Task: estimate the PBE result for ordered Ge<sub>0.5</sub>SiSn<sub>0.5</sub>C in I-4m2, no. 119.
Answer: cell length a 3.516 Å, c-axis lattice parameter 15.34 Å, ρ 4.755 g cm⁻³, average nearest-neighbour interatomic distance 2.096 Å and shortest interatomic contact 2.010 Å

Q: What does PBEsol give for the La<sub>Y</sub> defect in Be<sub>2</sub>YTaSi<sub>2</sub> in P-3m1, no. 164 (1/4 substitution)?
A: The cell length a is 3.720 Å, the c-axis lattice parameter is 7.434 Å, the mean distance between the dopant and its 12 nearest neighbours is 3.008 Å and the volumetric strain based on volume per atom is 2.349 %.

Task: estimate the PBE result for MnP-type NiSi in Pnma, no. 62.
Answer: cell length a 5.197 Å, b-axis length 3.341 Å and c-axis lattice parameter 5.631 Å
When it is measured, a = 5.178, b = 3.331 Å (orthorhombic Pnma, Pnma setting, powder XRD, on the paper's own axes).

Task: estimate the PBEsol result for NbReSi in P-62m, no. 189.
Answer: cell length a 6.819 Å, c-axis lattice parameter 3.278 Å, ρ 11.59 g cm⁻³, average nearest-neighbour interatomic distance 2.524 Å and shortest interatomic contact 2.410 Å
In experiments on NbReSi (P-62m), a = 6.719, c = 3.485 Å (hexagonal ZrNiAl-type, 300 K, powder XRD).

Q: What does r²SCAN give for Si<sub>7</sub>C in P-43m, no. 215?
A: The cell length a is 5.169 Å.

Task: estimate the PBE result for the Bi<sub>Sn</sub> defect in SnSi<sub>3</sub>CGe<sub>3</sub> in Cm, no. 8 (1/4 substitution).
Answer: cell length a 7.830 Å, b-axis length 7.720 Å, c-axis lattice parameter 6.550 Å, mean nearest-neighbor distance d<sub>NN</sub> of the dopant site 2.473 Å and volumetric strain based on volume per atom 1.054 %

Q: What does rev-vdW-DF2 give for Br substituting for Se (next to 2 Pt and 1 Se) in PtPdSe2S2 in P-1 (25% Br)?
A: The cell length a is 5.546 Å, the b-axis length is 5.705 Å, the c-axis lattice parameter is 8.185 Å, the mean distance between the dopant and its 3 nearest neighbours is 2.738 Å and the volumetric strain based on volume per atom is 1.494 %.

Task: estimate the r²SCAN result for Ta<sub>2</sub>F in Fmmm, no. 69.
Answer: cell length a 3.398 Å, b-axis length 4.288 Å and c-axis lattice parameter 13.16 Å

Task: estimate the PBEsol result for Si2CGe in P3m1 (under +2% of biaxial strain in the (0001) plane (on the ordered crystal's own axes)).
Answer: cell length a 3.560 Å and c-axis lattice parameter 5.904 Å

Q: What does PBE+D3(BJ) give for the Sb<sub>Se</sub> defect in bulk Janus 3R-MoSSe (8.33% Sb doping)?
A: The cell length a is 3.233 Å, the c-axis lattice parameter is 18.26 Å, the mean distance between the dopant and its 3 nearest neighbours is 2.739 Å and the volumetric strain based on volume per atom is -0.073 %.

Q: What does PBE+D3(BJ) give for ordered In<sub>0.5</sub>Ga<sub>0.5</sub>S in P-3m1, no. 164 ((0001) biaxial strain, ε<sub>∥</sub> = +0.75%)?
A: The cell length a is 3.751 Å and the c-axis lattice parameter is 15.79 Å.

Q: What does PBEsol give for CaFe<sub>2</sub>PAs in I4mm, no. 107?
A: The cell length a is 3.856 Å and the c-axis lattice parameter is 9.977 Å.